DFT results

As2SeS2 (space group R-3m) | HSE06+D3 | volume 20.1 Å³/atom
PbBi2O6 (space group P42/mnm) | HSE | volume 14.8 Å³/atom
CaZnSi (space group P63/mmc) | r²SCAN | volume 21.0 Å³/atom
Ca2CeO4 (space group Pbam) | r²SCAN | volume 14.5 Å³/atom
RbIn5S8 (space group C2/m) | r2SCAN+rVV10 | volume 23.6 Å³/atom
anatase TiO2 (space group I41/amd) | r²SCAN | volume 11.4 Å³/atom [measured: volume = 11.36 Å³/atom (diffraction)]
Sc3Rh2Ga9 (space group Immm) | r²SCAN | volume 16.4 Å³/atom
Er2CuS (space group Cmcm) | r²SCAN | volume 20.5 Å³/atom
Ag2Zn7 (space group Cmcm) | r²SCAN | volume 14.7 Å³/atom
BaAu4Al4 (space group I4/m) | r²SCAN | volume 21.1 Å³/atom
Hf3SnO8 (space group P1) | HSE | volume 11.6 Å³/atom
scheelite PrVO4 | r²SCAN | volume 13.1 Å³/atom